DFT results

Task: estimate the DFT (PBEsol) result for rhombohedral cadmium titanate.
Answer: direction-averaged optical dielectric constant 5.766, static refractive index n(0) averaged over directions 2.401 and double refraction (ne − no) -0.160

Q: What does DFT (r2SCAN) give for sodium lithium niobium oxide (NaLiNb₂O₆) in No. 146?
A: The direction-averaged optical dielectric constant is 4.767, the static refractive index n(0) averaged over directions is 2.183 and the double refraction (ne − no) is -0.076.

Task: estimate the DFT (PBE) result for Si₂P₂O in No. 36.
Answer: direction-averaged optical dielectric constant 7.379

Task: estimate the DFT (PBEsol) result for ilmenite zinc metastannate.
Answer: direction-averaged optical dielectric constant 4.806 and static refractive index n(0) averaged over directions 2.192

Q: What does DFT (PBE) give for Zn₂SiGeN₄ in No. 4?
A: The direction-averaged optical dielectric constant is 5.394 and the static refractive index n(0) averaged over directions is 2.323.

Q: What does DFT (PBE) give for Zn₃STe₂ in No. 22 (remark: doubtful)?
A: The direction-averaged optical dielectric constant is 8.245 and the static refractive index n(0) averaged over directions is 2.871.

Q: What does DFT (PBE) give for Al₆Sb₅P in No. 8 (remark: doubtful)?
A: The direction-averaged optical dielectric constant is 11.58 and the static refractive index n(0) averaged over directions is 3.403.

Q: What does DFT (PBE) give for Tl₃AsSe₂S in No. 8 (remark: doubtful)?
A: The direction-averaged optical dielectric constant is 9.575 and the static refractive index n(0) averaged over directions is 3.094.

Task: estimate the DFT (r2SCAN) result for scandium indium gallium nitride (ScInGa₂N₄) in No. 6.
Answer: direction-averaged optical dielectric constant 6.175

Q: What does DFT (PBE) give for AlScB₂N₄ in No. 6?
A: The direction-averaged optical dielectric constant is 6.287.

Task: estimate the DFT (PBEsol) result for sodium lithium niobium oxide (Na₃LiNb₄O₁₂) in No. 5.
Answer: direction-averaged optical dielectric constant 3.913 and static refractive index n(0) averaged over directions 1.978

Q: What does DFT (PBEsol) give for LiAgTa2O6 in R32?
A: The direction-averaged optical dielectric constant is 6.266 and the static refractive index n(0) averaged over directions is 2.503.

Task: estimate the DFT (PBEsol) result for Rb₄Cl₃F in No. 221.
Answer: direction-averaged optical dielectric constant 2.311, static refractive index n(0) averaged over directions 1.520 and double refraction (ne − no) 0.000

Q: What does DFT (PBE) give for SiGe₅N₈ in No. 82?
A: The direction-averaged optical dielectric constant is 5.610 and the static refractive index n(0) averaged over directions is 2.369.

Task: estimate the DFT (PBEsol) result for perovskite KZnF3 in Pm-3m.
Answer: direction-averaged optical dielectric constant 2.428, static refractive index n(0) averaged over directions 1.558 and double refraction (ne − no) 0.000
Measurements on KZnF3 (Pm-3m) find an electronic permittivity of 2.34 (cubic perovskite) and a refractive index of 1.53 (at 589 nm).

Q: What does DFT (PBE) give for TiGeSi2N4O2 in P1?
A: The direction-averaged optical dielectric constant is 4.231 and the static refractive index n(0) averaged over directions is 2.057.

Q: What does DFT (PBEsol) give for cubic spinel cadmium indate (remark: doubtful)?
A: The direction-averaged optical dielectric constant is 5.073 and the static refractive index n(0) averaged over directions is 2.252.

Task: estimate the DFT (PBEsol) result for α-CsHF2 in I4/mcm.
Answer: direction-averaged optical dielectric constant 2.161, static refractive index n(0) averaged over directions 1.470 and double refraction (ne − no) 0.001

Q: What does DFT (PBEsol) give for SnSiO4 in Pmn21?
A: The direction-averaged optical dielectric constant is 4.074 and the static refractive index n(0) averaged over directions is 2.018.

Q: What does DFT (PBEsol) give for yttrium lutetium oxide (YLu₃O₆) in No. 8?
A: The direction-averaged optical dielectric constant is 4.599 and the static refractive index n(0) averaged over directions is 2.144.

Q: What does DFT (PBE) give for cesium hexafluorogermanate (Cs₂GeF₆) in No. 225?
A: The direction-averaged optical dielectric constant is 2.018, the static refractive index n(0) averaged over directions is 1.420 and the double refraction (ne − no) is 0.000.

Task: estimate the DFT (r2SCAN) result for Na2SeO4 in Fddd.
Answer: direction-averaged optical dielectric constant 2.391 and static refractive index n(0) averaged over directions 1.546
Experiment gives it a refractive index of 1.52 (powder, at 589 nm, middle principal value, grain immersion).

Task: estimate the DFT (PBE) result for Cd4HgS5 in I-4m2 (remark: doubtful).
Answer: direction-averaged optical dielectric constant 7.428 and static refractive index n(0) averaged over directions 2.725

Task: estimate the DFT (PBEsol) result for hafnium zirconium nitride (Hf₅ZrN₈) in No. 82.
Answer: direction-averaged optical dielectric constant 6.729 and static refractive index n(0) averaged over directions 2.594